Simulation summary

With PET-MAD-S 1.6+D3(BJ) (machine-learned potential), we obtain for RbBSe₃ (#14) a volume of 26 Å³ per atom. Experimentally, it has a volume of 26.77 Å³/atom (diffraction).